Computed values

Task: estimate the HSE result for a 2D slab of CdF2 (+2% biaxial strain in its plane).
Answer: electron affinity (EA) 4.34 eV

Task: estimate the AM05 result for hexagonal MnB2 (P6/mmm, No. 191) (remark: not the ground state).
Answer: average DOS within approximately ±0.2 eV of the Fermi level 0.349 states/eV per atom, ⟨vF⟩ 4.499 10⁵ m/s, spin polarization near the Fermi level -4.43 % and largest on-site spin moment 1.731 μ_B
Experiment gives it an ordered moment of 2.6 μB (powder, for Mn, neutron diffraction).

Task: estimate the rigid-ion Morse (force field) result for wurtzite MgO (+1.12% shear strain between [1-100] and [11-20]).
Answer: strain energy Es 0.130 meV atom⁻¹ and shear component of the stress tensor 0.308 GPa

Q: What does GGA-PBEsol give for CSi5 (P3m1)?
A: The crystal density is 2.548 g cm⁻³, the mean NN distance is 2.124 Å, the unit cell dimension a is 3.568 Å, the lattice parameter c is 9.010 Å and the average of the 4 shortest interatomic distances from the C site is 2.075 Å.

Task: estimate the GFN1-xTB (tight binding) result for a 2D slab of Mo2SSe3 (+3% uniaxial strain along a shortest lattice vector, other dimensions held).
Answer: strain energy Es 6.680 meV atom⁻¹ and uniaxial stress (tension positive) 2.135 N/m

Q: What does GGA-PBE give for trigonal Ga2NAs (P3m1, No. 156)?
A: The volume per atom is 17.6 Å3/atom.

Q: What does GGA-PBEsol give for monoclinic SnGeSe2 (Pm, No. 6)?
A: The E_form is -0.32 eV per atom.

Q: What does r²SCAN give for Mg2MnVF10 (P21/c)?
A: The largest on-site spin moment is 3.790 μ_B.

Task: estimate the GGA-PBE result for trigonal HgCdS2 (P3m1, No. 156) (+2% uniaxial strain along [0001]).
Answer: volume per atom 26.7 Å3/atom

Q: What does GGA-PBE give for orthorhombic Ni3CoSi8 (Cmmm, No. 65) (+1.6% uniaxial strain along [010])?
A: The computed band-gap energy is 0.00 eV.

Task: estimate the vdW-DF-C09 result for hexagonal GaAuHf (P-6m2, No. 187) (+3% biaxial strain in the (0001) plane).
Answer: average DOS within approximately ±0.2 eV of the Fermi level 0.465 states/eV per atom, strain energy Es 29.50 meV atom⁻¹ and mean in-plane stress σ∥ (positive = tensile) 8.168 GPa

Q: What does GGA-PBE give for SrZrPt2Bi2 (R3m)?
A: The bulk elastic modulus is 62 GPa.